DFT results

* rhombohedral MgZnO₂ (R3m, rhombohedral): r²SCAN calculated smallest direct gap 2.209 eV [observed: MgZnO2 (alloy, P63mc): band gap 4.5 eV (film)]
* LaIr3Rh2 (P6/mmm): GGA-PBEsol lowest optical phonon at the zone centre (negative if imaginary) 43.48 cm⁻¹
* orthorhombic YTiNO₂ (I2₁2₁2₁, orthorhombic): PBEsol+DMFT calculated band gap 2.30 eV
* ZnHfN2 (I-42d): r²SCAN volume 13.4 Å³/atom
* monoclinic Cd₄SSe₃ (Pm, monoclinic), ε_biax = +1.6% in the (001) plane, all other strains zero: GGA-PBEsol (remark: without LO-TO splitting) highest zone-center phonon 250 cm-1
* triclinic CuMg₂As₂O₈ (P1̄, triclinic): MACE-MPA-0 (machine-learned potential) (remark: without LO-TO splitting) highest zone-center phonon 851 cm-1
* α′-gallium sesquisulfide (Cc, monoclinic), [010] axis strained uniaxially by -1.5%: M11 calculated band gap 7.83 eV [observed: unstrained Ga2S3 (Cc): band gap 2.8 eV]
* trigonal Sc₂CdGa₃ (P3m1, trigonal): r²SCAN+SOC density of states within about 0.2 eV of the Fermi level 0.409 states/eV per atom
* Cd6S3Se2Te (P-4m2): PET-OMat-S (machine-learned potential) lowest optical phonon at the zone centre (negative if imaginary) 25.91 cm⁻¹, mean lattice thermal conductivity at 300 K 4.810 W/(m K), lattice thermal conductivity across the c axis at 300 K 5.061 W/(m K), lattice thermal conductivity along the c axis at 300 K 4.309 W/(m K), mean lattice thermal conductivity at 300 K with a single isotope of each element 4.898 W/(m K)
* cubic RhNi₃Al₄ (Im3̄m, cubic): rMS-RPBEl volume 12.4 Å³/atom
* cubic FrCdCl₃ (Pm3̄m, cubic): GGA-PBEsol formation energy -1.49 eV/atom
* trigonal Y₂CN₂O₂ (P3̄m1, trigonal), +3% biaxial strain parallel to (0001): GGA-PBEsol lowest optical phonon at the zone centre (negative if imaginary) 121.6 cm⁻¹, mean lattice thermal conductivity at 300 K 5.548 W/(m K), lattice thermal conductivity across the c axis at 300 K 6.237 W/(m K), lattice thermal conductivity along the c axis at 300 K 4.170 W/(m K), mean lattice thermal conductivity at 300 K with a single isotope of each element 5.549 W/(m K)
* tetragonal VW (P4/nmm, tetragonal): GGA-PBEsol resistivity times mean free path, ρλ (in the basal plane) 6.080 10⁻¹⁶ Ω m², resistivity times mean free path, ρλ (along c) 6.431 10⁻¹⁶ Ω m²
* tetragonal Rb₂MnCl₄Br₂ (I4/mmm, tetragonal), with the lattice vectors of K₂MnCl₄Br₂: GGA-PBEsol magnetic moment 0.33 μB/atom
* cubic TiRuRhSn (F4̄3m, cubic): r²SCAN density 9.928 g/cm³, mean distance to the nearest neighbour 2.720 Å, lattice constant a 6.282 Å, mean distance from the Sn site to its 8 nearest neighbours 2.720 Å
* MgLaCu2Zn2 (P-3m1): HSE06 volume 19.2 Å³/atom
* Ag2ZnBr4 (I-4): SevenNet-0 (machine-learned potential) volume 31.6 Å³/atom
* hexagonal Zr₄GaN₂S (P6̄m2, hexagonal): AM05 density of states within about 0.2 eV of the Fermi level 0.384 states/eV per atom
* tetragonal HfThBr₈ (I4̄m2, tetragonal), with the lattice vectors of HfThCl₈: GGA-PBEsol (remark: without LO-TO splitting) highest zone-center phonon 278 cm-1
* trigonal CaMg₂Bi₂ (P3̄m1, trigonal), +1.5% biaxial strain parallel to (0001): r²SCAN lowest optical phonon at the zone centre (negative if imaginary) 57.43 cm⁻¹, mean lattice thermal conductivity at 300 K 4.298 W/(m K), lattice thermal conductivity across the c axis at 300 K 4.402 W/(m K), lattice thermal conductivity along the c axis at 300 K 4.090 W/(m K), mean lattice thermal conductivity at 300 K with a single isotope of each element 4.322 W/(m K) [observed: unstrained CaMg2Bi2 (P-3m1): thermal conductivity 2.9 W/(m K) (polycrystal, 302 K, less the electrons' part)]
* monoclinic Hf₂ZrS₆ (Cm, monoclinic), [100] axis strained uniaxially by +2%: r²SCAN0 volume 22.8 Å³/atom
* tetragonal yttrium niobate: LDA (remark: doubtful: it includes the strain energy of another functional's geometry) formation energy -3.55 eV/atom
* orthorhombic Tl₂ICl (Amm2, orthorhombic), -0.5% biaxial strain parallel to (001): RS-DDH calculated smallest direct gap 2.600 eV
* tetragonal ZrZnSn₂ (P4/mmm, tetragonal), with the lattice vectors of ZrZnAl₂: GGA-PBEsol lowest optical phonon at the zone centre (negative if imaginary) 129.5 cm⁻¹
* rhombohedral Nb₂AuC (R3̄m, rhombohedral): MACE-MPA-0 (machine-learned potential) elastic constant C44 56.94 GPa, Poisson's ratio (Hill average) 0.315, longitudinal speed of sound in a polycrystal 4.409 km/s, transverse speed of sound in a polycrystal 2.290 km/s, elastic Debye temperature 308.2 K
* Ba2SrAs2O8 (R-3m): DD-RSH-CAM calculated band gap 8.35 eV
* ZnScZr2 (P4mm): r²SCAN density of states within about 0.2 eV of the Fermi level 1.110 states/eV per atom, mean Fermi velocity 1.971 10⁵ m/s, Drude plasma energy (mean over directions) 2.447 eV, Drude plasma energy (in the basal plane) 2.740 eV, Drude plasma energy (along c) 1.719 eV, resistivity times mean free path, ρλ (mean over directions) 20.69 10⁻¹⁶ Ω m²
* orthorhombic Mg₄MnSe₂Te₃ (Imm2, orthorhombic): PBEsol+SOC (remark: not the ground state) largest spin moment on one atom 4.284 μB, largest orbital moment on one atom, in size 0.026 μB
* cubic strontium fluoride: PET-OMAD-S (machine-learned potential) volume 15.9 Å³/atom [observed: volume 15.54 Å³/atom (diffraction)]
* rhombohedral Ba₂PdGe (R3m, rhombohedral): r²SCAN+rVV10 volume 38.5 Å³/atom
* monoclinic CsRbCdCa₂O₄ (Cm, monoclinic): r²SCAN+D4 electron effective mass 0.38 m_e
* BeZnS2 (P-4m2), +3% uniaxial strain along [001]: PET-OMat-S (machine-learned potential) mean lattice thermal conductivity at 300 K 22.57 W/(m K), lattice thermal conductivity across the c axis at 300 K 25.53 W/(m K), lattice thermal conductivity along the c axis at 300 K 16.64 W/(m K), mean lattice thermal conductivity at 300 K with a single isotope of each element 24.43 W/(m K)